formula & space group & system & theory & remark & result & observed \\
\hline
AgNiBa$_2$As$_2$ & P$\bar{6}$m2, #187 & - & r2SCAN & doubtful & electron-phonon resistivity at 300 K 39 μΩ-cm & - \\
NbYN$_2$ & P6$_3$/mmc, #194 & biaxial ε$_∥$ = +4.5%, (0001) plane & r2SCAN & - & total energy per atom referenced to zero strain 74.98 meV per atom; average in-plane stress (tensile positive) 20.57 GPa & - \\
ordered Ge$_{0.5}$Si$_{0.5}$O$_2$ & P2$_1$/c, #14 & - & HSE06 & - & calculated lowest direct bandgap 5.218 eV & - \\
Ga$_2$InAu & P4/mmm, #123 & - & PET-OMat-S (machine-learned potential) & - & atomic volume 21 Å^3/atom & - \\
ScLi$_2$RbAs$_2$ & P$\bar{3}$m1, #164 & - & SG4 & - & Debye temperature from elastic constants 300.5 K & - \\
Cu$_2$SbTe & Amm2, #38 & - & HSE06 & - & calculated band gap 0.0 eV & - \\
GaNiBa & P$\bar{6}$m2, #187 & - & PBEsol & - & E$_{form}$ -0.2 eV per atom & - \\
In$_3$CuAs$_2$Se$_2$ & P$\bar{4}$m2, #115 & - & HSE06 & - & E$_{form}$ -0.5 eV per atom & - \\
Ti$_3$S$_5$Se & Cm, #8 & - & HSE06+D3(BJ) & - & atomic volume 18 Å^3/atom & - \\
GaAgSr$_2$ & Amm2, #38 & - & r2SCAN+D3(BJ) & - & atomic volume 31 Å^3/atom & - \\
SnCu$_4$ & I4/m, #87 & biaxial ε$_∥$ = +1.6%, (001) plane & PBEsol & - & lowest optical phonon frequency at Γ (imaginary shown as negative) 102.5 cm⁻¹ & - \\
Ti$_2$CSi & Imm2, #44 & - & PBEsol & without LO-TO splitting & highest optical phonon frequency at Γ 637 cm⁻¹ & - \\
BaNiBiO6 & P312 & - & r2SCAN & - & DOS near E$_F$ (about ±0.2 eV) 0.832 states/eV per atom; spin polarisation of the electronic states near the Fermi level -97.18 %; largest on-site spin moment 0.162 μB & - \\
Ag$_4$Rh & I4/m, #87 & - & r2SCAN+rVV10 & - & DOS near E$_F$ (about ±0.2 eV) 0.425 states/eV per atom & - \\
8H-ZnS & P63mc & at 12 GPa & LDA & - & atomic volume 17 Å^3/atom & ZnS (8-layer polytype, P63mc) at ambient pressure: volume 19.71 Å³/atom (diffraction) \\
ordered Ba$_{0.5}$Sr$_{1.5}$Zn & P4mm, #99 & - & SevenNet-0 (machine-learned potential) & - & C44 5.86 GPa; ν$_H$ 0.293; isotropic aggregate V$_P$ 2.668 km s⁻¹; polycrystalline shear wave velocity 1.443 km s⁻¹; Debye temperature from elastic constants 140.2 K & - \\
CsTl2InBr4 & P2/m & - & PBEsol & - & atomic volume 38 Å^3/atom & - \\
AgNaSn2Br6 & R3 & on the lattice of AgNaSn2Cl6 & r2SCAN+D3(BJ) & - & calculated band gap 2.4 eV & - \\
Zn$_2$La$_2$Ba & Cmmm, #65 & - & PBEsol & - & E$_{form}$ -0.1 eV per atom & - \\
AlAgSe$_2$ & P3m1, #156 & -0.75% [1$\bar{1}$00] uniaxial strain & r2SCAN & - & total energy per atom referenced to zero strain 0.321 meV per atom; longitudinal stress in uniaxial tension (+) or compression (−) -0.653 GPa & - \\
PtAg$_2$F$_6$ & R$\bar{3}$, #148 & - & HSE06 & doubtful: it relaxed to a cell whose proportions differ from the given one's by over 8%; without LO-TO splitting & highest optical phonon frequency at Γ 600 cm⁻¹ & - \\
MgCa$_2$O$_3$ & P$\bar{3}$m1, #164 & - & SG4 & - & atomic volume 12 Å^3/atom & - \\
Zr$_2$TiS$_3$Se$_3$ & P3m1, #156 & cell parameters taken from HfZr$_2$S$_3$Se$_3$ & rVV10 & without LO-TO splitting & highest optical phonon frequency at Γ 309 cm⁻¹ & - \\
NaTe & P$\bar{1}$, #2 & - & r2SCAN & - & calculated lowest direct bandgap 1.023 eV & - \\